We ran r2SCAN on NbMo$_3$ in No. 166 and found that its volume is 16.2 Å³/atom.

When Hg$_3$S$_2$Se in No. 9 is calculated with PBEsol, the volume is 26.5 Å³/atom.

We ran PBEsol on CrTiCN in No. 99 and found that its volume is 9.0 Å³/atom.

When ordered Cd$_{0.25}$Hg$_{0.75}$Se in No. 31 is calculated with PBEsol, the volume is 28.9 Å³/atom.

We ran LDA on Hf$_2$PtPb in No. 123 and found that its volume is 19.0 Å³/atom.

When Ca$_2$Pb$_2$Te$_3$S in No. 139 is calculated with MS0, the volume is 31.6 Å³/atom.

We ran r2SCAN on CsRb$_2$Ag$_3$AsP in No. 160 and found that its volume is 30.2 Å³/atom.

We ran PBEsol on Ag$_3$Hg$_2$In$_3$Te$_6$Se$_2$ in No. 1 and found that its volume is 31.9 Å³/atom.

When Ca$_4$La$_2$As$_3$O$_2$ in No. 139 is calculated with PBEsol, the volume is 22.5 Å³/atom.

When beta-LiSn is calculated with optB88-vdW, the volume is 21.9 Å³/atom. Measurements on LiSn (P2/m) find a volume of 20.53 Å³/atom (diffraction).

When Hf$_2$WSi$_2$ in No. 127 is calculated with OFR2, the volume is 16.3 Å³/atom.

We ran EAM (force field) on Zr2AuAg in I4/mmm and found that its volume is 20.7 Å³/atom.

We ran MACE-MPA-0 (machine-learned potential) on Lu$_2$O$_3$ in No. 167 and found that its volume is 13.6 Å³/atom. Experiment gives Lu2O3 (I213) a volume of 13.94 Å³/atom (diffraction).

We ran SevenNet-l3i5 (machine-learned potential) on Ag$_3$PtAlGa in No. 6 and found that its volume is 16.8 Å³/atom.

When AgPbSeF in No. 129 is calculated with PBEsol, the volume is 19.6 Å³/atom.

We ran PBEsol on Ni$_2$Ag$_2$In$_5$Bi in No. 156 and found that its volume is 20.6 Å³/atom.

When Mn$_2$AlSi in No. 123 is calculated with PET-OMat-S (machine-learned potential), the volume is 11.9 Å³/atom.

When ordered Ag$_2$Te$_{0.5}$S$_{2.5}$ in No. 87 is calculated with r2SCAN, the volume is 19.4 Å³/atom.

We ran r2SCAN on Ge2STe in P21/m and found that its volume is 25.1 Å³/atom.

When Bi$_2$SbGaTe$_6$ in No. 6 is calculated with r2SCAN+rVV10, the volume is 32.6 Å³/atom.

When Mg$_2$Ni$_{10}$AsP$_3$ in No. 5 is calculated with HSE06, the volume is 12.4 Å³/atom.

When Bi$_2$Se$_3$ in No. 8 is calculated with optB86b-vdW, the volume is 29.2 Å³/atom. In the lab, Bi2Se3 (R-3m) shows a volume of 28.38 Å³/atom (diffraction).

We ran r2SCAN on Sc$_8$Sn$_2$SeS$_5$ in No. 71 and found that its volume is 20.0 Å³/atom.

We ran PBEsol on YNbN$_2$ in No. 62 and found that its volume is 12.3 Å³/atom.

We ran PET-OMat-S (machine-learned potential) on Y$_2$OsNiSi$_3$Ge in No. 6 and found that its volume is 17.7 Å³/atom.

We ran r2SCAN on La$_2$IrRu$_2$Ni in No. 12 and found that its volume is 18.3 Å³/atom.

We ran EAM (force field) on Ag$_3$Cu$_2$ in No. 99 and found that its volume is 15.0 Å³/atom.

When YFe2O6 in P-31m is calculated with PBEsol, the volume is 10.9 Å³/atom.

We ran PET-MAD-S 1.6 (machine-learned potential) on CsCaHF$_2$ in No. 123 and found that its volume is 18.7 Å³/atom.

When Li4H16AsP3C4O12 in P1 is calculated with r2SCAN+D3(BJ), the volume is 9.8 Å³/atom.

When Au$_3$InSb in No. 156 is calculated with r2SCAN, the volume is 22.4 Å³/atom.

We ran HSE06 on Cd4HgS3Te2 in Cm and found that its volume is 29.1 Å³/atom.